cobalt(II) carbonate (space group R-3c, rhombohedral) by HSE06+D3 (remark: D3 may have made this false; in its own antiferromagnetic order) → net magnetic moment 0.00 μB/atom
quicklime by RPBE → volume 14.6 Å³/atom; vs expt.: volume = 13.91 Å³/atom (diffraction)
Eu2ZnGe2OS6 (space group P-421m, tetragonal) by r2SCAN+D4 → volume 22.2 Å³/atom
Gd2O3 (space group Ia-3) by r2SCAN+D3 → spin moment of Gd 6.86 μB
B1 thorium monocarbide by BLYP → volume 20.0 Å³/atom
InBr (space group Cmcm), on the r2SCAN+rVV10 structure by r2SCAN+rVV10 with independent particles and G0W0's gap, at 589 nm → refractive index 2.89, birefringence 0.516
rock-salt lead(II) telluride (space group Fm-3m, cubic) by DFT-PBEsol → TO phonon at Γ 44.6 cm⁻¹; vs expt.: zone-centre TO phonon = 1 THz, or 33.4 cm⁻¹ (neutron scattering)
monoclinic gallium sesquisulfide by PBE0 → formation energy -0.80 eV/atom; vs expt.: formation enthalpy = -516.3 kJ/mol (298 K)
triniobium octabromide (space group R-3m, rhombohedral) by optB88-vdW → calculated band gap 0.06 eV; vs expt.: optical gap = 0.37 eV (layer-dimerized low-temperature phase, single crystal, FTIR transmission spectroscopy)
Pt (space group Fm-3m) by DFT-r2SCAN → spin moment of Pt 0.00 μB
CaCu5-type lanthanum pentanickel (space group P6/mmm, hexagonal) by rVV10 → spin moment of Ni 0.37 μB
fcc metallic lead by RPBE → isotropic shear modulus 10.3 GPa, isotropic Young's modulus 28.0 GPa, isotropic Poisson's ratio 0.366, elastic constant C11 42.4 GPa, elastic constant C12 31.0 GPa, elastic constant C13 31.0 GPa; vs expt.: shear modulus = 5.4 GPa, Young's modulus = 15.69 GPa (fcc), Poisson's ratio = 0.43 (approximate), C11 = 49.5 GPa (single crystal, 298 K, adiabatic), C12 = 42.3 GPa (single crystal)
gamma-tungsten(VI) oxide by HSE06+D3 → calculated band gap 3.06 eV; vs expt.: band gap = 2.7 eV (indirect)
potassium magnesium carbonate (space group R-3m, rhombohedral) by r2SCAN+D3 → formation energy -2.10 eV/atom
rock-salt thulium monotelluride, explicit 4f valence electrons by PBEsol+U → elastic constant C33 107 GPa, elastic constant C44 19.5 GPa, elastic constant C66 19.5 GPa; vs expt.: C44 = 18.6 GPa (single crystal, 300 K)
B20 CoSi (space group P213) by rev-vdW-DF2 → spin moment of Co 0.00 μB
Mn3Sn (space group P63/mmc, hexagonal) by optB88-vdW → bulk modulus 114 GPa; vs expt.: bulk modulus = 64.5 GPa (hexagonal kagome, antiferromagnetic, single crystal, 300 K, resonant ultrasound spectroscopy)
chalcopyrite zinc tin arsenide (space group I-42d, tetragonal) by revPBE → lattice constant a 5.987 Å, lattice constant c 12.009 Å; vs expt.: a = 5.851, c = 11.704 Å (chalcopyrite, 298 K)
L12 FePd3 by DFT-r2SCAN → formation energy -0.14 eV/atom; vs expt.: formation enthalpy = -63.99 kJ/mol (high-temperature direct synthesis calorimetry)
monoclinic Fe4Al13 by DFT-PBEsol → formation energy -0.33 eV/atom
α-magnesium hydride by r2SCAN+D3 → formation energy -0.28 eV/atom; vs expt.: formation enthalpy = -75.3 kJ/mol (298.15 K)
dichromium nitride (space group P-31m, trigonal) by DFT-PBEsol → spin moment of Cr 0.00 μB
scheelite-type BaMoO4 (space group I41/a), on the r2SCAN structure by r2SCAN with independent particles and HSE06's gap, at 589 nm → refractive index 1.98, birefringence 0.0324
Fe2P-type dinickel phosphide by BEEF-vdW, with its ensemble's spread → formation energy -0.44 eV/atom; vs expt.: formation enthalpy = -44 kcal/mol (298 K)
RbCu2VS4 (space group Ama2, orthorhombic) by DFT-PBEsol → formation energy -0.85 eV/atom
Ca4LaO(BO3)3 (space group Cm) by SCAN → lattice constant a 8.125 Å, lattice constant b 15.995 Å, lattice constant c 3.618 Å, cell angle β 101.36 degrees; vs expt.: a = 8.168, b = 16.081, c = 3.63 Å (X-ray diffraction, on the paper's own axes)
Zr5Ge3 (space group P63/mcm, hexagonal) by B3LYP → formation energy -0.77 eV/atom
Ba4Ge3S9Cl2 (space group P63, hexagonal), geometry: r2SCAN-rVV10 by PBE0 → calculated least direct gap 4.53 eV; vs expt.: band gap = 2.91 eV (hexagonal)
triclinic CuWO4 (space group P-1) by LAK → lattice constant a 4.777 Å, lattice constant b 4.915 Å, lattice constant c 5.957 Å, cell angle α 88.06 degrees, cell angle β 81.23 degrees, cell angle γ 86.85 degrees; vs expt.: a = 4.71, b = 5.845, c = 4.888 Å (on the paper's own axes)
AuTeI (space group P21/c) by B3LYP (remark: it relaxed far from the starting structure) → formation energy -0.18 eV/atom
corundum (aluminum oxide) by DFT-PBEsol (remark: of the electrons alone, at long wavelengths) → refractive index 1.81, birefringence 0.0106; vs expt.: refractive index = 1.768 (sapphire, single crystal, at 589.29 nm, 298 K), size of the birefringence = 0.008 (sapphire, single crystal, at 1053 nm)
half-Heusler DyNiSb by HSEsol (remark: 4f levels left out) → calculated band gap 0.46 eV; vs expt.: band gap = 0.13 eV (quoted experiment)